Compound; Symmetry; Case; measured; Theory; Remark; Average volume per atom [Å3/atom]
monoclinic Pt2NiPdGe4; Pm; 1/1 SL; -; PET-OMat-S (machine-learned potential); -; 16.0
orthorhombic ordered Ba0.5Sr0.5TiO3; Pmm2; 2/2 SL; -; rigid-ion Morse (force field); doubtful; 12.5
monoclinic YScAlN3; P2/c; 2/2 SL; -; PBEsol; -; 11.3
trigonal ordered Cs0.5K0.5SnP; P3m1; 2/2 SL; -; r²SCAN; -; 31.7
hexagonal WS2; P6_3/mmc; -; volume = 17.68 Å³/atom (diffraction); optB88-vdW; -; 18.4
tetragonal ordered Al0.5Ga0.5P0.5As0.5; P-4m2; 2/2 SL; -; MACE-MPA-0 (machine-learned potential); -; 22.1
trigonal NiPd; P-3m1; 4/4 SL; -; PBE; -; 13.3
orthorhombic AgPt; Pmmm; 3/3 SL; -; PBEsol; -; 15.7
IrCo2Pt; C2/m; -; -; PBEsol; -; 12.8
hexagonal CoMn; P-6m2; -; -; PBEsol; -; 10.1
tetragonal CoNiAl2; P4/mmm; -; -; PBEsol; -; 11.5
orthorhombic ordered Hg0.5Mg0.5Se0.5Te0.5; Pmm2; -; -; PET-OMAD-S (machine-learned potential); -; 30.6
monoclinic Pt2NiPdSi4; Pm; 2/2 SL; -; MACE-MPA-0 (machine-learned potential); -; 14.4
rhombohedral Bi2AlRuO6; R3; 2/2 SL; -; PBE; -; 12.2
orthorhombic BaCaZrNbO6; Amm2; 2/2 SL; -; PBE; -; 14.2
trigonal ordered Cd0.25Hg0.25Zn0.5Te; P3m1; 1/1 SL; -; Stillinger-Weber (force field); -; 31.0
AlSbO3; Pm-3m; -; -; PBEsol+D3(BJ); -; 10.1
orthorhombic TaVNb2N4; Pmm2; 2/2 SL; -; AM05; -; 10.1
B1 LiBr; -; -; volume = 20.81 Å³/atom (diffraction); PBE; -; 20.9
rhombohedral LaYAl2O6; R32; 1/1 SL; -; PBE; -; 10.9
trigonal ordered Mo0.5W0.5AlN2; P3m1; 1/1 SL; -; SevenNet-l3i5 (machine-learned potential); -; 11.5
monoclinic TiMoSSe2Te; Pm; 2/2 SL; -; LDA; -; 20.8
hexagonal AlVO4; P6_3mc; -; -; PET-OMat-S (machine-learned potential); -; 21.8
rhombohedral Bi2ScFeO6; R3; 2/2 SL; -; SevenNet-l3i5 (machine-learned potential); -; 13.4
orthorhombic ordered Hf0.5Ti0.5Si0.5Ge0.5; Pmma; 2/2 SL; -; vdW-DF2; doubtful: it relaxed to a cell whose proportions differ from the given one's by over 8%; 18.5
In2GaAlAs2P2; Pmm2; 1 + 1 superlattice; -; PET-MAD-S 1.6 (machine-learned potential); -; 24.2
monoclinic ordered KCl0.5I0.25Br0.25; P2/m; 3/3 SL; -; MACE-MPA-0 (machine-learned potential); -; 37.0
CuPt-ordered InGaSb2; R3m; -; -; PET-OMat-S (machine-learned potential); -; 33.3
trigonal ordered In0.5Sc0.25Ga0.25N; P3m1; 1/1 SL; -; PBEsol; -; 14.1
orthorhombic ordered In0.25Ga0.75As; Pmm2; -; -; PBE+D4; -; 24.3
MnCoPtNi; Pmmm; -; -; BLYP; -; 13.4
orthorhombic ordered Si0.5Ge0.5; Pmma; 2/2 SL; -; GFN1-xTB (tight binding); -; 23.1